When Mo (Im-3m) is measured, the volume is 15.59 Å³/atom (diffraction). SCAN predicts that Mo (molybdenum) has a volume of 15.5 Å³ per atom.
In the lab, SrHfO3 (Pnma) shows a band gap of 6.1 eV (film, spectroscopic ellipsometry). PBE0 predicts that SrHfO3 (Pnma) has a calculated E_g (direct) of 6.62 eV.
In the lab, CsI (Pm-3m) shows a bulk modulus of 12.6 GPa (adiabatic). rev-vdW-DF2 predicts that CsCl-type cesium iodide has an incompressibility of 13 GPa.
Experimentally, RuP4 (P-1) has a band gap of 0.64 eV (h, triclinic, powder, 400 to 550 K, thermal gap, twice the resistivity activation energy, resistivity vs temperature). DFT (PBE) predicts that beta-ruthenium tetraphosphide has a calculated E_g (direct) of 1.25 eV.
When ZrAl3 (I4/mmm) is measured, the formation enthalpy is -206.4 kJ/mol (D023 tetragonal (tI16), 298 K, solution calorimetry in liquid Al). BEEF-vdW, with its ensemble's spread gives D023 ZrAl3 (I4/mmm) a formation energy per atom of -0.49 eV per atom.
When MgMoO4 (C2/m) is measured, the volume is 13.23 Å³/atom (293 K, diffraction). DFT (PBE) gives β-magnesium molybdate a volume of 13.9 Å³ per atom.
When La (P63/mmc) is measured, the shear modulus is 14.9 GPa (dhcp), the Young's modulus is 38 GPa (dhcp) and the Poisson's ratio is 0.288 (A3 (hexagonal)). DFT-LDA predicts that dhcp lanthanum has a rigidity modulus μ of the isotropic aggregate of 20.4 GPa, an isotropic modulus of elasticity E of 49.9 GPa, an isotropic Poisson's ratio of 0.224, a C11 of 60.4 GPa, a C12 of 20.8 GPa and a C13 of 9.9 GPa.
In experiments on La2Hf2O7 (Fd-3m), the highest zone-centre phonon is 755 cm⁻¹ (pyrochlore, powder, highest Raman-active mode, F2g, Raman spectroscopy). r2SCAN+rVV10 gives pyrochlore lanthanum hafnate (remark: without LO-TO splitting) a highest-frequency Γ mode without LO–TO splitting of 762 cm⁻¹.
As measured, Sm (R-3m) has an ordered moment of 0.1 μB (rhombohedral, for Sm). LAK predicts that rhombohedral samarium (remark: 4f moments left out) has a spin magnetic moment μ_S on the samarium atom of 0.31 Bohr magnetons.
When Sr (Fm-3m) is measured, a = 6.05 Å (fcc, 298 K). vdW-DF2 predicts that Sr (strontium) (Fm-3m) has a lattice constant a of 6.017 angstrom.
In the lab, Cu2MnAl (Fm-3m) shows a = 5.912 Å (cubic). HSE06 hybrid DFT predicts that Cu2MnAl Heusler alloy (Fm-3m) has a lattice constant a of 6.017 angstrom.
HSE06 hybrid DFT predicts that Ba3ThSe7 (Imm2) (on the r2SCAN+rVV10 structure) has a calculated band gap E_g of 1.76 eV.
As measured, CuInS2 (I-42d) has a band gap of 1.5 eV (tetragonal, direct). GLLB-SC gives chalcopyrite copper indium sulfide (on the r2SCAN structure) a calculated band gap E_g of 1.13 eV.
MACE-MPA-0 (a learned potential that was trained on PBE), at its own relaxed structure and not DFT's gives C15 YFe2 (Fd-3m) a volume of 16.3 Å³ per atom.
When TmPO4 (I41/amd) is measured, the C44 is 67 GPa (zircon, earlier measurement) and the C66 is 16 GPa (zircon, earlier measurement). rVV10 predicts that zircon-type thulium phosphate has a C33 of 367 GPa, a C44 of 79.8 GPa and a C66 of 21.2 GPa.
Experiment gives FeGe (P213) a Debye temperature of 390 K (cubic B20, single crystal, calorimetric, low-temperature specific heat). PBE+D3 gives B20 iron germanide (P2_13) a longitudinal sound speed of 5.93 km/s, a transverse sound velocity v_t of 3.28 km/s and a Debye characteristic temperature of 471 K.
B3LYP gives Li2EuGeS4 (I-42m) a formation energy per atom of -1.43 eV per atom.
Experiment gives B6O (R-3m) a shear modulus of 203 GPa (ceramic, 298 K, with <1% boron, extrapolated to zero porosity) and a Young's modulus of 484 GPa (polycrystal, 99% dense, pulse-echo ultrasound). DFT-LDA predicts that B6O (R-3m) has a rigidity modulus μ of the isotropic aggregate of 215 GPa, an isotropic modulus of elasticity E of 498 GPa, an isotropic Poisson's ratio of 0.160, a C11 of 620 GPa, a C12 of 140 GPa and a C13 of 57.4 GPa.
PBE+D3 predicts that skutterudite PrRu4P12 has a volume of 15.2 Å³ per atom.
In experiments on CdSe (P63mc), the volume is 28.05 Å³/atom (diffraction). r2SCAN0 predicts that wurtzite CdSe (P63mc) has a volume of 28.5 Å³ per atom.
Measurements on SnO (P4/nmm) find a volume of 18.13 Å³/atom (296 K, diffraction). HSEsol predicts that α-tin monoxide has a volume of 17.0 Å³ per atom.
Experiment gives CsSmGeSe4 (P212121) a band gap of 2.2 eV (orthorhombic). mBJ predicts that CsSmGeSe4 (P2_12_12_1) (on the r2SCAN+rVV10 structure) (remark: 4f levels left out) has a calculated band gap E_g of 2.46 eV.
Experiment gives CuAlS2 (I-42d) a band gap of 3.5 eV (optical absorption and thermoreflectance). rVV10 predicts that chalcopyrite CuAlS2 (I-42d) has a calculated band gap E_g of 1.52 eV.
MS2 gives LiSn2As2 (R-3m) a lattice constant a of 3.995 angstrom and a unit-cell parameter c of 25.350 angstrom.